Computed values

1. Ni3Sb [I4/mmm], (100) surface, 3.7 Å film: DFT (LDA) average DOS within approximately ±0.2 eV of the Fermi level 1.292 states/eV per atom
2. AgTaO3 [P4/mbm], (101) surface, 6.4 Å film: DFT-HSE06 ionization potential (IP) 7.0 eV
3. Ti3Ag3S8 [R-3m], neutral Ti interstitial, 28-atom cell: DFT-r2SCAN (remark: doubtful: the cells may differ in a second way, such as a distortion that only some of them made, so their differences needn't come from the stated change) average DOS within approximately ±0.4 eV of the Fermi level 0.433 states/eV per atom
4. Gd1 K1 S2 [R-3m, #166]: DFT-r2SCAN cell volume per atom 26 Å³/atom [measured: volume = 26.20 Å³/atom (303 K, diffraction)]
5. Cl1 I1 Rb1 [P-1, #2]: DFT (LDA) (remark: doubtful: it includes the strain energy of another functional's geometry) formation energy from the elements -1.6 eV atom⁻¹
6. Cs3 H5 Mg1 [I4/mcm, #140], Sb_Mg center, 1 in every 4 substituted: DFT-PBEsol energy of substitution 2.3 eV
7. Al3 Cu1 [P-3m1, #164], Si_Al center (site 3 of 7), doped with 8.33% silicon: DFT (LDA) average DOS within approximately ±0.4 eV of the Fermi level 0.374 states/eV per atom
8. C3 N3 Nb2 Zr4 [C2/m, #12], W_Zr center, 1 in every 12 substituted: vdW-DF3-opt1 (remark: doubtful: it includes the strain energy of another functional's geometry) energy of substitution 3.1 eV
9. Mo2 Nb3 W1 [Cm, #8], (010) facet, 9.6 Å thick layer: r²SCAN+SOC computed band-gap energy 0.0 eV
10. Ag2 Au6 Zn3 [C2/m, #12]: optB88-vdW average DOS within approximately ±0.4 eV of the Fermi level 0.258 states/eV per atom
11. Cr2 Mn1 O8 [P-3, #147], ultrathin sheet, thickness of 2 layers: r²SCAN+rVV10 mean nearest-neighbour distance 1.649 Å, thickness d from the bottommost to the topmost atom 13.00 Å, mean interlayer spacing ⟨d⟩ 6.620 Å
12. zincblende InP [F-43m, #216], Hf_In center, 1 in every 16 substituted: DD-RSH-CAM (remark: doubtful: the moment doesn't fit the electron count, so bands are partly filled on this k-mesh) computed largest gap near EF 1.316 eV, computed energy of the lowest unoccupied state relative to the highest occupied state 0.000 eV, total spin magnetic moment of the cell 0.750 μB, largest on-site spin moment 0.313 μB [measured: undoped InP (sphalerite, F-43m): band gap = 1.35 eV (at Γ)]
13. TiCo2B4 [Immm]: MS-B86bl average DOS within approximately ±0.4 eV of the Fermi level 0.422 states/eV per atom
14. Al3 N6 Sc2 Y1 [P-3m1, #164], neutral Al_Y center, 48-atom supercell: SCAN+rVV10 computed largest gap near EF 0.661 eV, computed energy of the lowest unoccupied state relative to the highest occupied state 0.661 eV
15. ScPt5Ge [P4/mmm]: DFT-PBEsol average DOS within approximately ±0.4 eV of the Fermi level 0.392 states/eV per atom
16. B1 In1 N2 [I-42d, #122], (110) facet, 6.3 Å thick layer: DFT (LDA) conduction band minimum below the vacuum level 4.5 eV